First-principles data

Within r²SCAN, Na₃Cr₃VO₈ in C2/m is found to have a highest spin magnetic moment among all atomic sites of 2.860 Bohr magnetons.
Within r²SCAN, PbSi₂C₂Sn in Imm2 (at 3 GPa) is found to have a density of states within about 0.2 eV of the Fermi energy of 0.153 states/eV per atom.
Ti3S5Se in P3m1 was studied in PBE, where its density of states within about 0.2 eV of the Fermi energy equals 0.198 states/eV per atom.
GdFeAl in Amm2 was studied in PBE+U, where its total magnetic moment per atom equals 2.19 μ_B/atom. In the lab, GdFeAl (MgZn2 type, P63/mmc) shows a saturation moment per atom of 1.94 μB.
ScNbO₄ in P4̄m2 was studied in SCAN (remark: doubtful: it includes the strain energy of another functional's geometry), where its formation energy per atom equals -3.31 eV atom⁻¹.
Within LDA, KCoF₃ in P4/mmm (at 3 GPa) is found to have a theoretical VBM–CBM gap of 0.00 eV.
Within PET-OMAD-S (machine-learned potential), Mo₆IrAu in Pm3̄ (ε_biax = +3% in the (110) plane) is found to have a V/N of 15.7 Å³ per atom.
Within PBEsol, SrVN₂ in P2₁/c is found to have a V/N of 14.6 Å³ per atom.
TiSnS3Se in P3m1 (-4.5% biaxial strain in the (0001) plane) was studied in LDA, where its energy difference ΔE with respect to the unstrained lattice equals 49.63 meV atom⁻¹ and its average in-plane stress (σxx + σyy)/2 (tensile > 0) equals -9.296 GPa.
MnFe₂Al in R3̄m (ε_biax = +2% in the (112̄0) plane) was studied in SevenNet-l3i5+D3(BJ) (machine-learned potential), where its energy difference ΔE with respect to the unstrained lattice equals 9.371 meV atom⁻¹ and its average in-plane stress (σxx + σyy)/2 (tensile > 0) equals 6.451 GPa.
Within LDA, Ti₂InN in P6₃/mmc (-1.5% uniaxial strain parallel to [0001]) is found to have a mean transverse normal strain of 0.714 %.
RuCoNiSi₆ in P3m1 was studied in SevenNet-l3i5 (machine-learned potential), where its VRH shear modulus G equals 21.91 GPa, its isotropic Young's modulus in the Voigt–Reuss–Hill (VRH) scheme equals 62.96 GPa, its elastic modulus C11 equals 186.9 GPa, its elastic modulus C12 equals 140.2 GPa, its elastic modulus C13 equals 158.6 GPa and its elastic modulus C33 equals 225.0 GPa.
Mg₅Al in P2/m was studied in PBEsol, where its crystallographic density Dx equals 1.928 g/cc, its ⟨dNN⟩ equals 3.019 angstrom, its lattice parameter a equals 5.346 angstrom, its b-axis length equals 3.184 angstrom, its lattice parameter c equals 15.03 angstrom and its ∠(a, c) of the conventional cell equals 90.18 deg.
Within GLLB-SC, MgGeO3 in C2/m is found to have a theoretical VBM–CBM gap of 5.32 eV. When MgGeO3 (Pbca) is measured, the optical gap is 5.68 eV (polycrystal, 295 K, diffuse reflectance).
Within PBE, CoB in Pnma (+1.2% uniaxial strain parallel to [010]) is found to have an energy difference ΔE with respect to the unstrained lattice of 1.014 meV atom⁻¹ and an axial stress under uniaxial loading (tensile positive) of 3.949 GPa.
WMoTe₄ in P6̄m2 was studied in LDA, where its electron band mass equals 0.47 m_0.
Within PET-OMAD-S+D3(BJ) (machine-learned potential), Hf₂TiS₃Se₃ in P3m1 (ε_biax = +2.4% in the (0001) plane) is found to have an energy difference ΔE with respect to the unstrained lattice of 10.04 meV atom⁻¹ and an average in-plane stress (σxx + σyy)/2 (tensile > 0) of 3.155 GPa.
Within mBJ, Y₃GeN₃O₂ in Fmm2 (ε_biax = +1.5% in the (001) plane) is found to have a theoretical direct gap Eg,dir of 3.368 eV.
LaLuCO in R3m (-1.5% uniaxial strain parallel to [0001]) was studied in PBEsol, where its mean transverse normal strain equals 0.440 %.
Within PBEsol, PbAlGeH in P3m1 (+3% [0001] uniaxial strain, lateral dimensions fixed) is found to have a theoretical VBM–CBM gap of 0.00 eV.
Within PW91, CdAs₂ in I4₁22 (ε_biax = +3% in the (001) plane) (remark: without LO-TO splitting) is found to have an ω_max(Γ) of 246 cm^-1.
Within LDA, La₂GaAlO₆ in C2/m (ε_biax = +1% in the (001) plane) is found to have a lattice parameter a of 9.386 angstrom, a b-axis length of 5.413 angstrom, a lattice parameter c of 5.403 angstrom, a crystallographic density Dx of 7.032 g/cc, a ⟨dNN⟩ of 2.000 angstrom and a shortest Al–X distance (X in the first shell) of 1.890 angstrom.
B1 PbS was studied in PBE, where its VRH shear modulus G equals 31.52 GPa, its isotropic Young's modulus in the Voigt–Reuss–Hill (VRH) scheme equals 78.88 GPa, its elastic modulus C11 equals 127.1 GPa, its elastic modulus C12 equals 15.72 GPa and its elastic modulus C44 equals 21.12 GPa. As measured, it has a shear modulus of 33 GPa (cubic, 293 K, polycrystal average from single-crystal data), a Young's modulus of 71.5 GPa (galena), a C11 of 127 GPa (galena, single crystal, 298 K), a C12 of 29.8 GPa (galena, single crystal, 298 K) and a C44 of 24.8 GPa (galena, single crystal, 298 K).
rock-salt YSe (ε_biax = -1% in the (001) plane) was studied in MACE-MPA-0 (machine-learned potential), where its frequency of the lowest Γ-point optical mode (negative values denote imaginary frequencies) equals 167.0 cm^-1.
Within PBEsol, Co₂PdNi₃ in P3m1 (ε_biax = -1.5% in the (0001) plane) is found to have a density of states within about 0.2 eV of the Fermi energy of 1.178 states/eV per atom, a DOS spin polarization near EF of -71.85 %, a highest spin magnetic moment among all atomic sites of 1.742 Bohr magnetons, an energy difference ΔE with respect to the unstrained lattice of 7.731 meV atom⁻¹ and an average in-plane stress (σxx + σyy)/2 (tensile > 0) of -7.650 GPa.
Within PBE, Mg₂Zn₃O₅ in Imm2 is found to have a formation energy per atom of -1.89 eV atom⁻¹.
HfNbO₄ in P2₁ was studied in MACE-MPA-0 (machine-learned potential), where its bulk modulus B0 equals 216 GPa.
Within PBE, FePtNi₂ in P6̄m2 (-1.2% uniaxial strain parallel to [11̄00]) is found to have a V/N of 12.5 Å³ per atom.
Within r²SCAN, cubic perovskite SrMnO₃ (at 4.5 GPa) is found to have a bulk modulus B0 of 207 GPa. When SrMnO3 (4-layer polytype, P63/mmc) at ambient pressure is measured, the bulk modulus is 115.6 GPa (powder, synchrotron XRD in diamond anvil cell).
Within PBE, Cs6NiCdO2 in P-6m2 (-1.5% biaxial strain in the (10-10) plane, other dimensions held) is found to have a total magnetic moment per atom of 0.01 μ_B/atom.
Within PBEsol, CdTi2SiO6 in P-3m1 is found to have a V/N of 11.3 Å³ per atom.
Within LDA, Sn2SSe in Pmn21 is found to have an electron band mass of 0.16 m_0.